DFT results

- ErBiW$_2$O$_9$ [Pnma, #62], on the r2SCAN structure: an optimally tuned hybrid (remark: 4f levels left out) calculated band gap E$_g$ 4.73 eV
- hexagonal yttrium orthoaluminate: revPBE volume per atom 12.2 Å³ per atom; vs measured: volume = 12.34 Å³/atom (diffraction)
- natisite-type Li$_2$TiGeO$_5$: r2SCAN (remark: of the electrons alone, at long wavelengths) birefringence Δn 0.0806
- A15 trimolybdenum silicide [Pm$\bar{3}$n, #223]: vdW-DF3-opt2 unit-cell parameter a 4.886 Å; vs measured: a = 4.888 Å (A15)
- Ti$_2$Ag [I4/mmm, #139]: revPBE+D3 volume per atom 16.1 Å³ per atom
- wolframite indium tantalate [P2/c, #13]: optB88-vdW modulus of elasticity in shear (isotropic) 70.0 GPa, isotropic Young's modulus 185 GPa, ν (polycrystalline) 0.323, stiffness matrix element C11 247 GPa, stiffness matrix element C12 145 GPa, stiffness matrix element C13 143 GPa
- tetragonal lanthanum oxychloride: PBE enthalpy of formation -3.17 eV per atom; vs measured: formation enthalpy = -1028 kJ/mol (powder, 298 K, oxide melt drop solution calorimetry)
- lead (Pb) [Fm$\bar{3}$m, #225]: optB86b-vdW incompressibility 45 GPa; vs measured: bulk modulus = 46 GPa (fcc, 298 K)
- hydrogen trititanate (Ti$_3$O$_5$(OH)$_2$) [C2/m, #12]: vdW-DF-cx calculated band gap E$_g$ 3.13 eV; vs measured: Ti3O5(OH)2 (layered trititanate, C2/m): band gap = 3.65 eV (nanostructure, UV-vis diffuse reflectance)
- L12 ErPt$_3$: RPBE unit-cell parameter a 4.129 Å; vs measured: a = 4.05 Å (ordered Cu3Au type)
- pyrochlore yttrium dititanate: HSE06 enthalpy of formation -3.51 eV per atom; vs measured: formation enthalpy = -3870 kJ/mol (powder, 298.15 K, oxide melt solution calorimetry)
- dimolybdenum carbide (Mo$_2$C) [Pbcn, #60]: OFR2 unit-cell parameter a 4.712 Å, lattice parameter b 6.039 Å, unit cell dimension c 5.199 Å; vs measured: a = 4.737, b = 6.032, c = 5.202 Å (powder XRD, on the paper's own axes)
- α-TiAu: LAK enthalpy of formation -0.39 eV per atom
- body-centered orthorhombic beryllium hydride: PBE unit-cell parameter a 4.147 Å, lattice parameter b 8.968 Å; vs measured: a = 4.16, b = 9.082, c = 7.707 Å (diffraction, on the paper's own axes)
- alpha-strontium: AM05 incompressibility 12 GPa; vs measured: bulk modulus = 11.7 GPa
- manganese niobate (MnNb$_2$O$_6$) [Pbcn, #60]: revPBE enthalpy of formation -2.29 eV per atom
- PbCu$_2$O$_2$ [C2/c, #15]: PBEsol unit-cell parameter a 8.082 Å, lattice parameter b 8.193 Å, unit cell dimension c 6.046 Å, ∠(a, c) 133.00 degrees; vs measured: a = 8.223, b = 8.289, c = 6.015 Å (diffraction, on the paper's own axes)
- 8H hexagonal perovskite LiBa$_4$Ta$_3$O$_{12}$: r²SCAN0 electronic dielectric constant 3.95
- lanthanum oxytelluride (La$_2$O$_2$Te) [I4/mmm, #139]: HSE06+D3 calculated band gap E$_g$ 2.89 eV
- Na$_6$Si$_3$OS$_8$ [P2$_1$/c, #14]: PBE+D3 unit-cell parameter a 6.709 Å, lattice parameter b 14.206 Å, unit cell dimension c 17.217 Å, ∠(a, c) 112.61 degrees
- lithium metasilicate (Li$_2$SiO$_3$) [Cmc2$_1$, #36]: r²SCANh volume per atom 9.7 Å³ per atom; vs measured: volume = 9.84 Å³/atom (diffraction)
- rock-salt SrS [Fm-3m]: RPBE volume per atom 28.9 Å³ per atom; vs measured: volume = 27.14 Å³/atom (diffraction)
- C14 YOs$_2$: revTPSS volume per atom 17.6 Å³ per atom
- Ba2BiFeS5 [Pnma]: r²SCAN+D3 unit-cell parameter a 12.109 Å, lattice parameter b 8.882 Å, unit cell dimension c 8.856 Å; vs measured: a = 12.096, b = 8.893, c = 8.824 Å (orthorhombic Pnma, powder, 300 K, synchrotron XRPD Rietveld, on the paper's own axes)